Calculations on tetragonal CdZrN2 [I41/amd] (+1% strain applied along the [001] axis) with PBEsol yield an atomic volume of 12.7 Å^3/atom.
With r2SCAN+rVV10, we obtain for bcc chromium a density of states within about 0.2 eV of the Fermi energy of 0.609 states/eV per atom and an average Fermi velocity of 5.691 10⁵ m/s.
With LDA, we obtain for cubic Ru2FeAl [Fm-3m] ((110)-plane biaxial strain: +1.6%) (remark: not the ground state) a density of states within about 0.2 eV of the Fermi energy of 0.781 states/eV per atom, an average Fermi velocity of 2.992 10⁵ m/s, a spin polarization ratio near the Fermi energy of 43.95 %, a max. atomic spin moment ms of 2.528 μB, a magnetocrystalline anisotropy energy E_MCA (positive favors an easy axis) of 0.015 meV/atom and a magnetocrystalline anisotropy energy density (positive for an easy axis) of 0.184 MJ/m³.
Calculations on triclinic Te2O3F2 [P-1] with r2SCAN+D3(BJ) yield a median optical transition energy E_med of 7.403 eV.
With r²SCAN, we obtain for tetragonal V2PdAu [P4/mmm] (cell parameters taken from V2PdCu) a C13 of 237.5 GPa, a C33 of 458.9 GPa, a C44 of 165.3 GPa and a Poisson's ratio (Hill) of 0.328.
Measurements on unstrained LuTaO4 (P2/c) find a volume of 11.92 Å³/atom (diffraction). With PET-MAD-S 1.6+D3(BJ) (machine-learned potential), we obtain for M'-type lutetium tantalate ((010)-plane biaxial strain: -0.75%) an atomic volume of 11.6 Å^3/atom.
Calculations on SrAg2S2 [I41/amd] with SevenNet-0 (machine-learned potential) yield a Hill shear modulus of 13.67 GPa, a VRH-averaged elastic modulus E of 36.43 GPa, a C11 of 50.73 GPa, a C12 of 16.58 GPa, a C13 of 31.10 GPa and a C33 of 91.71 GPa.
With r²SCAN, we obtain for orthorhombic SnPbSi6C4Ge4 [Amm2] an E_form of 0.36 eV/atom.
With rVV10, we obtain for monoclinic C2H6Hg [P21/c] (+3.38% [001]/[010] shear strain) an effective mass of electrons of 0.79 m_0.
Calculations on rhombohedral PtMo2Te3Se3 [R3] with r2SCAN+rVV10 yield an atomic volume of 23.9 Å^3/atom.
Calculations on orthorhombic Ag3ClI2 [Imm2] with LDA yield a harmonic average of the effective mass of holes over crystal directions of 0.423 m_0.
Calculations on orthorhombic Ce3Pt4Ge2Si2 [Immm] (pressurized to 1.5 GPa) with PBEsol yield an atomic volume of 18.8 Å^3/atom.